Formula; Symmetry; Method; Result; observed
TlCrRuO₆; P312; r2SCAN shifted to the HSE06 gap; "long-wavelength limit of the optical refractive index n_∞ 2.96; ε_inf 8.79; index of refraction at 589 nm 4.33; Δn(λ → ∞) 0.415; birefringence at 589 nm 0.716; E_onset (direct absorption, α = 1/μm) 1.97 eV"; -
ZrP₂S₈; P4̄n2; r2SCAN+rVV10 shifted to the HSE06 gap; "long-wavelength limit of the optical refractive index n_∞ 2.32; ε_inf 5.39; index of refraction at 589 nm 2.46; Δn(λ → ∞) 0.109; birefringence at 589 nm 0.135; E_onset (direct absorption, α = 1/μm) 2.68 eV"; -
Ba₅Cd₂Sb₄O₂; C2/m; r2SCAN+rVV10 shifted to the HSE06 gap; "long-wavelength limit of the optical refractive index n_∞ 3.26; ε_inf 10.6; index of refraction at 589 nm 3.70; Δn(λ → ∞) 0.442; birefringence at 589 nm 0.113; E_onset (direct absorption, α = 1/μm) 0.47 eV"; -
NaNbSeS; P6₃mc; r2SCAN shifted to the HSE06 gap; "long-wavelength limit of the optical refractive index n_∞ 3.31; ε_inf 11.0; index of refraction at 589 nm 4.27; Δn(λ → ∞) 0.846; birefringence at 589 nm 1.445; E_onset (direct absorption, α = 1/μm) 1.65 eV"; -
C₁₆H₁₃NO₂S; Cc; r2SCAN+rVV10 shifted to the HSE06 gap; "long-wavelength limit of the optical refractive index n_∞ 1.90; ε_inf 3.62; index of refraction at 589 nm 2.01; Δn(λ → ∞) 0.619; birefringence at 589 nm 0.798; constringence 8.6"; -
Cu2HfSeS2; C2/m; r2SCAN shifted to the HSE06 gap; "long-wavelength limit of the optical refractive index n_∞ 2.87; ε_inf 8.22; index of refraction at 589 nm 3.29; Δn(λ → ∞) 0.148; birefringence at 589 nm 0.292; E_onset (direct absorption, α = 1/μm) 1.87 eV"; -
Rb₂Ce₂NpS₆; C2/m; r2SCAN+rVV10 shifted to the HSE06 gap; "long-wavelength limit of the optical refractive index n_∞ 2.08; ε_inf 4.34; index of refraction at 589 nm 2.33; Δn(λ → ∞) 0.259; birefringence at 589 nm 0.536; E_onset (direct absorption, α = 1/μm) 2.38 eV"; -
ZnMo₈O₁₀; I4₁; r2SCAN+U shifted to the HSE06 gap; "long-wavelength limit of the optical refractive index n_∞ 3.30; ε_inf 10.9; index of refraction at 589 nm 3.51; Δn(λ → ∞) 0.126; birefringence at 589 nm 0.333; E_onset (direct absorption, α = 1/μm) 0.86 eV"; -
NaInPo2; I4/mcm; r2SCAN+rVV10 shifted to the HSE06 gap; "long-wavelength limit of the optical refractive index n_∞ 3.31; ε_inf 11.0; index of refraction at 589 nm 4.44; Δn(λ → ∞) 0.440; birefringence at 589 nm 1.144; E_onset (direct absorption, α = 1/μm) 1.45 eV"; -
SrP₂O₆; P2₁/c; r2SCAN shifted to the HSE06 gap; "long-wavelength limit of the optical refractive index n_∞ 1.58; ε_inf 2.49; index of refraction at 589 nm 1.59; Δn(λ → ∞) 0.005; birefringence at 589 nm 0.005; constringence 83"; SrP2O6 (amorphous): refractive index 1.5614 (at 546 nm, metaphosphate glass)
Rb₂MgO₂; Ibam; r2SCAN shifted to the HSE06 gap; "long-wavelength limit of the optical refractive index n_∞ 1.69; ε_inf 2.86; index of refraction at 589 nm 1.72; Δn(λ → ∞) 0.016; birefringence at 589 nm 0.018; constringence 34"; -
PbUO₄; Pbcm; r2SCAN shifted to the HSE06 gap; "long-wavelength limit of the optical refractive index n_∞ 2.23; ε_inf 4.99; index of refraction at 589 nm 2.31; Δn(λ → ∞) 0.103; birefringence at 589 nm 0.099; constringence 23"; -
BN; P6₃/mmc; r2SCAN+rVV10 shifted to the HSE06 gap; "long-wavelength limit of the optical refractive index n_∞ 1.88; ε_inf 3.54; index of refraction at 589 nm 1.92; Δn(λ → ∞) 0.403; birefringence at 589 nm 0.438; constringence 34"; refractive index 1.8 (hexagonal (graphite-like), 300 K, infrared), electronic permittivity 4.95 (hexagonal, in the basal plane), size of the birefringence 0.9 (hexagonal layered (hBN), single crystal, at 250 nm, optically negative, imaging spectroscopic ellipsometry)
In₂NpBr₄F₂; C2/m; r2SCAN+rVV10 shifted to the HSE06 gap; "long-wavelength limit of the optical refractive index n_∞ 2.10; ε_inf 4.40; index of refraction at 589 nm 2.23; Δn(λ → ∞) 0.239; birefringence at 589 nm 0.314; E_onset (direct absorption, α = 1/μm) 2.46 eV"; -
K₃Mg₂Cl₆F; I4/mmm; r2SCAN+rVV10 shifted to the HSE06 gap; "long-wavelength limit of the optical refractive index n_∞ 1.61; ε_inf 2.59; index of refraction at 589 nm 1.63; Δn(λ → ∞) 0.018; birefringence at 589 nm 0.020; constringence 54"; -
CeCoO₃; Cmcm; r2SCAN+U shifted to the HSE06 gap; "long-wavelength limit of the optical refractive index n_∞ 2.53; ε_inf 6.40; index of refraction at 589 nm 2.89; Δn(λ → ∞) 0.146; birefringence at 589 nm 0.191; E_onset (direct absorption, α = 1/μm) 2.23 eV"; -
PbAs₂Se₄; R3̄m; r2SCAN+rVV10 shifted to the HSE06 gap; "long-wavelength limit of the optical refractive index n_∞ 4.94; ε_inf 24.4; index of refraction at 589 nm 6.88; Δn(λ → ∞) 0.160; birefringence at 589 nm 0.848; E_onset (direct absorption, α = 1/μm) 1.19 eV"; -
Cs2Tb6N2Te7; C2/m; r2SCAN+rVV10 shifted to the HSE06 gap; "long-wavelength limit of the optical refractive index n_∞ 2.59; ε_inf 6.69; index of refraction at 589 nm 2.83; Δn(λ → ∞) 0.157; birefringence at 589 nm 0.192; E_onset (direct absorption, α = 1/μm) 1.77 eV"; -
Mg₂VI₆; P3̄1m; r2SCAN+U+rVV10 shifted to the HSE06 gap; "long-wavelength limit of the optical refractive index n_∞ 2.05; ε_inf 4.20; index of refraction at 589 nm 2.11; Δn(λ → ∞) 0.045; birefringence at 589 nm 0.053; constringence 26"; -
Ca7Ge2NbN9; P21/m; r2SCAN shifted to the HSE06 gap; "long-wavelength limit of the optical refractive index n_∞ 2.30; ε_inf 5.31; index of refraction at 589 nm 2.41; Δn(λ → ∞) 0.063; birefringence at 589 nm 0.092; constringence 16"; -
Co₃MnSe₄; P4̄3m; r2SCAN shifted to the HSE06 gap; "long-wavelength limit of the optical refractive index n_∞ 2.91; ε_inf 8.46; index of refraction at 589 nm 4.13; E_onset (direct absorption, α = 1/μm) 1.96 eV; calculated blueshift of the absorption onset from the bandgap 0.29 eV; E_onset (direct absorption, α = 10/μm) 2.02 eV"; -
C₁₃H₁₀N₂O₃; P1̄; r2SCAN+rVV10 shifted to the HSE06 gap; "long-wavelength limit of the optical refractive index n_∞ 1.87; ε_inf 3.49; index of refraction at 589 nm 1.99; Δn(λ → ∞) 0.463; birefringence at 589 nm 0.685; E_onset (direct absorption, α = 1/μm) 2.84 eV"; -
Cs₂Pt₃Se₄; Fmmm; r2SCAN+rVV10 shifted to the HSE06 gap; "long-wavelength limit of the optical refractive index n_∞ 2.62; ε_inf 6.86; index of refraction at 589 nm 2.93; Δn(λ → ∞) 0.092; birefringence at 589 nm 0.075; E_onset (direct absorption, α = 1/μm) 2.31 eV"; -
LiAgPuS₃; P2₁/m; r2SCAN shifted to the HSE06 gap; "long-wavelength limit of the optical refractive index n_∞ 2.96; ε_inf 8.75; index of refraction at 589 nm 2.73; Δn(λ → ∞) 0.423; birefringence at 589 nm 0.542; E_onset (direct absorption, α = 1/μm) 1.29 eV"; -